{"compound": "Ru3IrO8", "space_group": "Cmmm", "method": "DFT-PBE", "remark": "without LO-TO splitting", "highest-frequency Γ mode without LO–TO splitting [1/cm]": 687}
{"compound": "WMoS2Te2", "space_group": "P-6m2", "system": "at 6 GPa", "method": "r2SCAN+rVV10", "remark": "without LO-TO splitting", "highest-frequency Γ mode without LO–TO splitting [1/cm]": 421}
{"compound": "calcium titanate (CaTiO3)", "space_group": "Pm-3m", "system": "same cell size and shape as PbTiO3", "method": "DFT-PBEsol", "remark": "without LO-TO splitting", "highest-frequency Γ mode without LO–TO splitting [1/cm]": 514}
{"compound": "Si4 Ta1 Zr1", "space_group": "P2", "method": "MACE-MPA-0 (machine-learned potential)", "remark": "without LO-TO splitting", "highest-frequency Γ mode without LO–TO splitting [1/cm]": 366}
{"compound": "Ag1 Au1 Se1", "space_group": "Cmcm", "method": "SevenNet-0 (machine-learned potential)", "remark": "without LO-TO splitting", "highest-frequency Γ mode without LO–TO splitting [1/cm]": 187}
{"compound": "Co5 Ru3 Si8", "space_group": "Cm", "method": "MACE-MPA-0 (machine-learned potential)", "remark": "without LO-TO splitting", "highest-frequency Γ mode without LO–TO splitting [1/cm]": 391}
{"compound": "Al1 As3 Ga1 In1", "space_group": "P3m1", "method": "PET-OMAD-S (machine-learned potential)", "remark": "without LO-TO splitting", "highest-frequency Γ mode without LO–TO splitting [1/cm]": 355}
{"compound": "AgCu2Sb", "space_group": "F-43m", "system": "at 4 GPa", "method": "PET-MAD-S 1.6 (machine-learned potential)", "remark": "without LO-TO splitting", "highest-frequency Γ mode without LO–TO splitting [1/cm]": 140}
{"compound": "CaYAl8", "space_group": "Cmmm", "method": "PET-OMat-S (machine-learned potential)", "remark": "without LO-TO splitting", "highest-frequency Γ mode without LO–TO splitting [1/cm]": 401}
{"compound": "molybdenum diselenide (MoSe2)", "system": "free-standing 2D crystal", "method": "DFT-PBEsol", "remark": "without LO-TO splitting", "highest-frequency Γ mode without LO–TO splitting [1/cm]": 356}
{"compound": "P1 Pb2 S6 Y1", "space_group": "Fm-3m", "method": "DFT-PBEsol", "remark": "without LO-TO splitting", "highest-frequency Γ mode without LO–TO splitting [1/cm]": 423}
{"compound": "As1 Ga1 P1 Tl1", "space_group": "Pmm2", "system": "(001) biaxial strain, ε_∥ = +1.5%, ε_⊥ = 0", "method": "MACE-MPA-0 (machine-learned potential)", "remark": "without LO-TO splitting", "highest-frequency Γ mode without LO–TO splitting [1/cm]": 266}
{"compound": "Li4Cu4PAs3", "space_group": "Amm2", "method": "MACE-MPA-0 (machine-learned potential)", "remark": "without LO-TO splitting", "highest-frequency Γ mode without LO–TO splitting [1/cm]": 307}
{"compound": "K10N3I", "space_group": "P-6m2", "method": "PW91", "remark": "without LO-TO splitting", "highest-frequency Γ mode without LO–TO splitting [1/cm]": 264}
{"compound": "Cl1 Cs2 I5 Sn1", "space_group": "I4mm", "system": "at 4 GPa", "method": "DFT-PBE", "remark": "without LO-TO splitting", "highest-frequency Γ mode without LO–TO splitting [1/cm]": 254}
{"compound": "Al1 Fe1 La2 O6", "space_group": "P4/mmm", "method": "PET-OMat-S (machine-learned potential)", "remark": "without LO-TO splitting", "highest-frequency Γ mode without LO–TO splitting [1/cm]": 679}
{"compound": "C1 Ge1 Nb1 Si1", "space_group": "R3m", "method": "PET-OMAD-S (machine-learned potential)", "remark": "without LO-TO splitting", "highest-frequency Γ mode without LO–TO splitting [1/cm]": 663}
{"compound": "h-magnesium oxide", "system": "at 12 GPa", "method": "DFT-r2SCAN", "remark": "without LO-TO splitting", "highest-frequency Γ mode without LO–TO splitting [1/cm]": 610, "observed": "MgO (rocksalt, Fm-3m) at ambient pressure: highest zone-centre phonon 396.5 cm⁻¹ (single crystal, 295 K, infrared reflectance)"}
{"compound": "Cd4Zn2SeS5", "space_group": "P3m1", "method": "DFT-PBEsol", "remark": "without LO-TO splitting", "highest-frequency Γ mode without LO–TO splitting [1/cm]": 328}
{"compound": "wurtzite SiGe", "space_group": "P63mc", "system": "-1.2% uniaxial strain along [11-20]", "method": "BLYP", "remark": "without LO-TO splitting", "highest-frequency Γ mode without LO–TO splitting [1/cm]": 387, "observed": "Si0.5Ge0.5 (diamond-type random alloy, Fd-3m): highest zone-centre phonon 490 cm⁻¹ (film, 300 K, Raman scattering)"}
{"compound": "MnCoPd3Ni3", "space_group": "P-4m2", "method": "MACE-MPA-0 (machine-learned potential)", "remark": "not the ground state; without LO-TO splitting", "highest-frequency Γ mode without LO–TO splitting [1/cm]": 228}
{"compound": "Al2 N1 P1", "space_group": "P3m1", "system": "at 5 GPa", "method": "PET-OMat-S (machine-learned potential)", "remark": "without LO-TO splitting", "highest-frequency Γ mode without LO–TO splitting [1/cm]": 653}
{"compound": "Ag1 Na1 O1", "space_group": "F-43m", "method": "DFT-PBE", "remark": "without LO-TO splitting", "highest-frequency Γ mode without LO–TO splitting [1/cm]": 224}
{"compound": "O3-NaCoO2", "space_group": "R-3m", "method": "DFT-PBEsol", "remark": "without LO-TO splitting", "highest-frequency Γ mode without LO–TO splitting [1/cm]": 577, "observed": "highest zone-centre phonon 586 cm⁻¹ (powder, Raman scattering)"}
{"compound": "Si2GeSn", "space_group": "P3m1", "system": "-0.75% uniaxial strain along [1-100]", "method": "PET-OMAD-S (machine-learned potential)", "remark": "without LO-TO splitting", "highest-frequency Γ mode without LO–TO splitting [1/cm]": 439}
{"compound": "LiSbO2", "space_group": "P4mm", "system": "-0.8% uniaxial strain along [110]", "method": "rev-vdW-DF2", "remark": "without LO-TO splitting", "highest-frequency Γ mode without LO–TO splitting [1/cm]": 535}
{"compound": "O6 Sn1 Sr2 Zr1", "space_group": "Pmm2", "method": "rigid-ion Morse (force field)", "remark": "doubtful; without LO-TO splitting", "highest-frequency Γ mode without LO–TO splitting [1/cm]": 917}
{"compound": "1T-hafnium disulfide", "system": "biaxially strained by +1.5% in the (0001) plane", "method": "PBE+D3(BJ)", "remark": "without LO-TO splitting", "highest-frequency Γ mode without LO–TO splitting [1/cm]": 325, "observed": "unstrained HfS2 (1T, P-3m1): highest zone-centre phonon 337.4 cm⁻¹ (single crystal, 300 K, Raman scattering)"}
{"compound": "Si8C7Ge", "space_group": "P3m1", "method": "GFN1-xTB (tight binding)", "remark": "without LO-TO splitting", "highest-frequency Γ mode without LO–TO splitting [1/cm]": 780}
{"compound": "As1 Ga1 In1 P1", "space_group": "Pmm2", "system": "biaxially strained by +0.5% in the (100) plane", "method": "PET-MAD-S 1.6+D3(BJ) (machine-learned potential)", "remark": "without LO-TO splitting", "highest-frequency Γ mode without LO–TO splitting [1/cm]": 323}
{"compound": "ordered InTe0.6S0.4", "space_group": "I4/mmm", "method": "PET-MAD-S 1.6 (machine-learned potential)", "remark": "without LO-TO splitting", "highest-frequency Γ mode without LO–TO splitting [1/cm]": 198}
{"compound": "zinc germanium nitride (ZnGeN2)", "space_group": "R3m", "method": "DFT (LDA)", "remark": "without LO-TO splitting", "highest-frequency Γ mode without LO–TO splitting [1/cm]": 783, "observed": "ZnGeN2 (Pna21): highest zone-centre phonon 785.9 cm⁻¹ (single crystal, polarized micro-Raman)"}